Computed values

Ti4CrN5 (space group I4/mmm) / SCAN+rVV10 / net magnetic moment μ: 0.23 μ_B/atom
ClH2I3LuSc (space group P3m1) / LDA / harmonic average of the effective mass of holes over crystal directions: 1.505 m₀
AgAl4Ni3 (space group P-4m2), +1.6% uniaxial strain along [001], other dimensions held / PBEsol / electronic density of states near the Fermi level (within about 0.2 eV): 0.331 states/eV per atom / strain-induced change in total energy: 2.045 meV/atom / σ (uniaxial, tension positive): 3.196 GPa
fct FePt, at 4 GPa / PET-OMat-S (machine-learned potential) / V/N: 12.9 Å3/atom; vs observed: FePt (P4/mmm) at ambient pressure: volume 13.70 Å³/atom (diffraction)
Zr4Te5S (space group C2/m) / PET-MAD-S 1.6 (machine-learned potential) / E_f: -1.19 eV atom⁻¹
Co2Cu3Pd2 (space group Imm2), -1% uniaxial strain along [100] / r²SCAN / electronic density of states near the Fermi level (within about 0.2 eV): 0.639 states/eV per atom / spin polarization ratio near the Fermi energy: -53.81 % / maximum local spin moment: 2.109 Bohr magnetons / strain-induced change in total energy: 5.923 meV/atom / σ (uniaxial, tension positive): -1.734 GPa
Pb3SeSI2 (space group Cm) / PBEsol / computed bandgap energy: 1.18 eV
BSiSbN4 (space group R3) / r²SCAN / electron band mass: 0.64 m₀
Y4SeO2 (space group R-3m), +1% biaxial strain in the (11-20) plane, other dimensions held / r2SCAN+SOC / electronic density of states near the Fermi level (within about 0.2 eV): 0.432 states/eV per atom
AlCuRu (space group Imma) / LDA / electronic density of states near the Fermi level (within about 0.2 eV): 1.005 states/eV per atom / maximum local spin moment: 0.001 Bohr magnetons
KAuCl4 (space group P21/c) / HSE06@PBE / computed bandgap energy: 2.73 eV
Mg2S2SnTe (space group P3m1) / PET-MAD-S 1.6 (machine-learned potential) / E_f: -1.03 eV atom⁻¹
ordered Ta0.5Nb0.5S2 (space group P-3m1), -1% biaxial strain in the (0001) plane / r2SCAN+D3(BJ) / V/N: 18.9 Å3/atom
ordered W0.5Mo0.5Se0.25Te1.75 (space group P3m1), +2% uniaxial strain along [1-100], other dimensions held / r2SCAN+rVV10 / average distance from each atom to its closest neighbor: 2.699 Å / minimum first-shell coordination distance d_min of Se: 2.576 Å / distance from selenium to the furthest atom in its first coordination sphere: 2.592 Å
B4Co2Mn (space group Immm), spins parallel / HISS / computed bandgap energy: 0.00 eV
NbS4Se2W2 (space group P-3m1) / GFN1-xTB (tight binding) / electronic density of states near the Fermi level (within about 0.2 eV): 0.540 states/eV per atom
Lu3PtRh2 (space group P4/mmm) / PET-OMAD-S (machine-learned potential) / elastic constant C44: 44.69 GPa / νH: 0.384 / aggregate compressional wave velocity VP: 3.502 km/s / polycrystalline shear wave velocity: 1.520 km/s / Debye temperature (elastic): 193.2 K
Al2Fe6O (space group Fm-3m) / PBEsol (remark: without LO-TO splitting) / top zone-centre optical mode: 439 cm^-1
SnSiO4 (space group P312), P312 order with 88% unlike pairs / rigid-ion Morse (force field) (remark: doubtful) / max. Γ phonon freq. (computed cell): 1048 cm^-1 / energy relative to the P63 ordering: -0.928 meV/atom
Ir3Rh (space group I4/mmm) / RPA@r2SCAN / E_f: -0.02 eV atom⁻¹
Au3Mo4O12 (space group Im-3) / r²SCAN / V/N: 11.9 Å3/atom
Sn2GeZnS4 (space group Pm) / rVV10 / bulk modulus B: 27 GPa
ordered Mg0.25Cd0.75S0.875Se0.125 (space group P3m1) / r²SCAN / V/N: 25.2 Å3/atom
BaScGeF (space group P4/nmm), on the lattice of BaScSiF / SevenNet-0 (machine-learned potential) / Hill-averaged shear modulus GH: 20.29 GPa / E_VRH: 54.59 GPa / elastic constant C11: 76.73 GPa / elastic constant C12: 50.36 GPa / elastic constant C13: 50.53 GPa / elastic constant C33: 72.67 GPa
Ni8Si (space group I4/mmm) / HSEsol / computed bandgap energy: 0.00 eV
Hf3Pt2S7Se3 (space group P3m1) / r2SCAN0 / computed direct band gap: 2.655 eV
Ag4Si2Sr3 (space group C2/m) / PET-MAD-S 1.6 (machine-learned potential) / bulk modulus B: 49 GPa
CuLaOTe (space group P4/nmm) / HSE06 / computed direct band gap: 2.245 eV; vs observed: band gap 2.4 eV (powder, optical measurement)
Mg5ZnSSe5 (space group R3) / PBEsol / computed bandgap energy: 2.37 eV
Ag8Ti5V (space group Cmmm) / PBEsol (remark: not the ground state) / lattice parameter a: 4.632 Å / b lattice parameter: 21.27 Å / c: 4.632 Å / density: 8.393 g/cm³ / average distance from each atom to its closest neighbor: 2.755 Å / minimum first-shell coordination distance d_min of Ti: 2.742 Å
Au4Bi4Sr (space group I4/m) / PET-OMat-S (machine-learned potential) / wavenumber of the lowest-lying optical phonon at the Brillouin zone centre (negative if imaginary): 27.37 cm^-1
Co2PtV3 (space group P4/mmm) / r²SCAN (remark: doubtful) / Hill-averaged shear modulus GH: 97.85 GPa / E_VRH: 260.0 GPa / elastic constant C33: 393.7 GPa / νH: 0.328 / aggregate compressional wave velocity VP: 6.050 km/s / polycrystalline shear wave velocity: 3.058 km/s